Calculated properties

At the PBEsol level, Zr2VNiGe2 [P-4m2] shows a theoretical band gap of 0.00 eV.
At the r2SCAN+D3(BJ) level, C8H6N2O2S4 [P-1] (at 1.5 GPa) shows a theoretical band gap of 1.09 eV.
At the HSE06 level, HfSn2SSe5 [P3m1] shows a theoretical band gap of 1.29 eV.
According to r²SCAN, Mg3Hg3S2Te4 [P3m1] has a theoretical band gap of 0.00 eV.
At the r2SCANh level, ScSiSe3 [R-3] ((0001) biaxial strain, ε = +3%) shows a theoretical band gap of 2.16 eV.
At the sX-LDA level, Sc4GeTe3 [Pm-3m] shows a theoretical band gap of 0.00 eV.
At the r²SCAN level, PtPdSi2 [P2_1/m] (biaxially strained by +3.6% in the (010) plane, cell otherwise fixed) shows a theoretical band gap of 0.00 eV.
According to QSGW, rutile magnesium difluoride ((110) biaxial strain, ε = +3%) has a theoretical band gap of 13.45 eV. In experiments on unstrained MgF2 (P42/mnm), the band gap is 12.4 eV (reflectance).
At the HSE06+D3(BJ) level, FeTeCl7 [P1] (at 4 GPa) shows a theoretical band gap of 2.69 eV.
At the revPBE0 level, β-cristobalite silicon dioxide [I-42d] (sheared by +4.5% between the [100] and [001] axes) shows a theoretical band gap of 8.33 eV. Measurements on unstrained SiO2 (amorphous, fused silica) find a band gap of 8.9 eV.
At the HSE06 level, MnPt4Cd3 [Pmmm] (constrained to the MnPt4Zn3 lattice) shows a theoretical band gap of 0.00 eV.
At the HSE06 level, AgBC4N4 (silver tetracyanoborate) [P-43m] shows a theoretical band gap of 6.07 eV.
At the PBEsol+SOC level, MgSn4Se5 [I4/m] shows a theoretical band gap of 0.22 eV.
According to HSE06, Na2CdSTe [P3m1] has a theoretical band gap of 2.27 eV.
According to HSE06, In3Ga3NP4As [P1] has a theoretical band gap of 1.06 eV.
At the r2SCAN-L level, La2PdAs2 [P6_3/mmc] shows a theoretical band gap of 0.00 eV.
According to LDA, NiAs-type PtSn [P6_3/mmc] (sheared by +3.6% between the [11-20] and [1-100] axes) has a theoretical band gap of 0.00 eV. In experiments on unstrained PtSn (B8_1, P63/mmc), the band gap is 0 eV (a metal, no gap).
According to r²SCAN, BaRuO3 (barium ruthenium trioxide) [P6_3mc] (biaxially strained by +3% in the (10-10) plane, cell otherwise fixed) has a theoretical band gap of 0.00 eV.
According to LAK, K4Mg2SnSi [Amm2] has a theoretical band gap of 0.48 eV.
At the GW (G0W0 from PBEsol) level, beta-cobalt metal (parallel spins) shows a theoretical band gap of 0.00 eV. Experiment gives Co (A1, Fm-3m) a band gap of 0 eV (metallic, no gap).
At the HSE06 level, ZnSnS3 [R-3] shows a theoretical band gap of 2.31 eV.
According to LDA, NbV5C4 [P4/m] has a theoretical band gap of 0.00 eV.
According to HSE06, Ta3Mo5 [P4/mmm] has a theoretical band gap of 0.00 eV.
At the mBEEF level, LaMn2 [Fd-3m] (remark: not the ground state) shows a theoretical band gap of 0.00 eV.
At the RS-DDH level, C6H9InF3NO [P2_1/c] shows a theoretical band gap of 6.65 eV.
At the r²SCAN level, Sc4Pd2AgIn [R-3m] (biaxially strained by +1% in the (11-20) plane, cell otherwise fixed) shows a theoretical band gap of 0.00 eV.
According to HSE06, Mg2Zn3Se4Te [Imm2] has a theoretical band gap of 2.23 eV.
At the HSE03 level, chalcopyrite AgAlSe2 [I-42d] (+1% uniaxial strain along [001], other dimensions held) shows a theoretical band gap of 2.09 eV. In the lab, unstrained AgAlSe2 (I-42d) shows a band gap of 2.55 eV.
At the HSE03+SOC level, SrCaPd2Al4Si2 [C2] ((100) biaxial strain, ε = +2.4%) shows a theoretical band gap of 0.00 eV.
At the N12 level, C10H8P3O6V [C2] shows a theoretical band gap of 0.48 eV.
According to rev-vdW-DF2, SnHfMoS6 [P3m1] (at 2 GPa) has a theoretical band gap of 0.00 eV.
At the HSE06 level, Cs3RbK2P2 [P3m1] shows a theoretical band gap of 0.68 eV.